DFT results

According to r²SCAN+SOC, Mg2InSn (Cmmm) (remark: doubtful: the k-mesh, or the interpolation on it, may be too coarse) has a density of states N(E) averaged over approximately EF ± 0.4 eV of 0.343 states/eV per atom.

According to r²SCAN, a Sb-for-Sn substitution (Sb(Sn)) (4-fold site) in Sn2Si3C2Ge3 (Cm) (site fraction 1/6) (remark: doubtful: this method may have relaxed the cell to another structure than the given one) has a density of states N(E) averaged over approximately EF ± 0.4 eV of 0.137 states/eV per atom.

At the GGA-PBEsol level, a neutral Nb vacancy in TaNbN2 (Pmma) (32-atom cell) shows a density of states N(E) averaged over approximately EF ± 0.4 eV of 0.240 states/eV per atom.

According to GGA-PBEsol, a Ga-for-Si substitution (Ga(Si)) (site 1 of 2) in ordered Pt2Ge0.25Si0.75 (C2/m) (doped with 16.7% gallium) has a density of states N(E) averaged over approximately EF ± 0.4 eV of 0.287 states/eV per atom.

At the DFT-LDA level, YCo5 (P6/mmm) shows a density of states N(E) averaged over approximately EF ± 0.4 eV of 1.573 states/eV per atom, a spin polarization ratio near the Fermi energy of -56.72 % and a largest atomic spin magnetic moment of 1.411 μ_B. In the lab, it shows an ordered moment of 1.77 μB (for Co, the larger of two sites' moments, by polarised neutron diffraction).

According to DFT-LDA, Co2Al5 (P63/mmc) (remark: doubtful: the average over energy may be far from the value at the Fermi level itself, and can even change the other way) has a density of states N(E) averaged over approximately EF ± 0.4 eV of 0.283 states/eV per atom.

According to r²SCAN, a neutral Ti-on-Al antisite (Ti(Al)) (next to 7 Al and 5 Ti) in titanium trialuminide (C2/m) (simulation box of 24 atoms) has a density of states N(E) averaged over approximately EF ± 0.4 eV of 0.623 states/eV per atom.

At the DFT-LDA level, YScIn2N4 (P4/mmm) shows a density of states N(E) averaged over approximately EF ± 0.4 eV of 0.025 states/eV per atom.

At the DFT-LDA level, MAX-phase Cr2CGe shows a density of states N(E) averaged over approximately EF ± 0.4 eV of 0.987 states/eV per atom.

According to r²SCAN, a neutral Ti vacancy (V(Ti)) (site 3 of 4) in Ti4NiAl11 (P4mm) (simulation box of 32 atoms) has a density of states N(E) averaged over approximately EF ± 0.4 eV of 0.425 states/eV per atom, a spin polarization ratio near the Fermi energy of 3.08 %, a M_tot per cell of 1.293 μ_B and a largest atomic spin magnetic moment of 0.595 μ_B.

At the SCAN level, NbWCN (P3m1) shows a density of states N(E) averaged over approximately EF ± 0.4 eV of 0.228 states/eV per atom.

According to r²SCAN, Nb2WTaMo (Amm2) has a density of states N(E) averaged over approximately EF ± 0.4 eV of 0.750 states/eV per atom and a mixing enthalpy with respect to Fmm2 Nb2WMo2 and Fmm2 Nb2WTa2 of -65 meV atom⁻¹.

According to GGA-PBE, Cu (Fm-3m) has a density of states N(E) averaged over approximately EF ± 0.4 eV of 0.287 states/eV per atom.

At the GGA-PBE level, Ti2NbCN2 (Immm) shows a density of states N(E) averaged over approximately EF ± 0.4 eV of 0.368 states/eV per atom.

At the GGA-PBEsol level, a neutral B interstitial (B(i)) in CuAl7 (Pmmm) (simulation box of 32 atoms) (remark: doubtful) shows a density of states N(E) averaged over approximately EF ± 0.4 eV of 0.361 states/eV per atom.

According to GGA-PBE, a neutral vanadium self-interstitial in karelianite (divanadium trioxide) (simulation box of 40 atoms) has a density of states N(E) averaged over approximately EF ± 0.4 eV of 0.748 states/eV per atom, a M_tot per cell of 0.004 μ_B and a largest atomic spin magnetic moment of 1.142 μ_B.